According to r²SCANh, BaZrN2 (I-42d) has a calculated band gap E_g of 3.26 eV. In experiments on BaZrN2 (P4/nmm), the band gap is 1.97 eV (polycrystal, optical absorption edge).
According to HSE06+D3(BJ), silicon(IV) sulfide (SiS2) (#194) has a calculated minimum direct energy gap of 1.288 eV.
According to HSE06 hybrid DFT, MgSr2BaAs2O (#107) (lattice parameters set to BaSr2MgSb2O values) (remark: doubtful) has a hole eff. mass (directional harmonic avg.) of 0.447 m_0.
At the PET-OMat-S (machine-learned potential) level, Sn2MgPbSeS3 (#8) shows a V/N of 25.1 Å³ per atom.
According to DFT (PBEsol), the vanadium oxide V8O15 (#2) (+2.25% strain along [010], no Poisson relaxation) (remark: doubtful: the smearing may have much effect on the result) has a magnetization M of 0.43 μ_B/atom.
According to MACE-MPA-0 (machine-learned potential), the strontium zinc oxide Sr4ZnO5 (#87) has a lowest zone-centre optic mode frequency (negative when imaginary) of -194.8 cm⁻¹.
According to PBEsol+DMFT, Mg2VSb3 (Cmcm) has a largest screened d-shell local moment in the paramagnetic phase of 0.654 μ_B, an instantaneous d-shell moment (maximum over sites) of 2.144 μ_B and a quasiparticle mass renormalization of 1.439.
At the HSE06 hybrid DFT level, Ga4SiC4 (#186) (+1.5% (0001) biaxial strain, out-of-plane dimension fixed) shows an average nearest-neighbor distance ⟨d_NN⟩ of 1.980 Å, a minimum distance from C to its nearest neighbors of 1.887 Å and a longest C–neighbour distance in the first coordination sphere of 2.191 Å.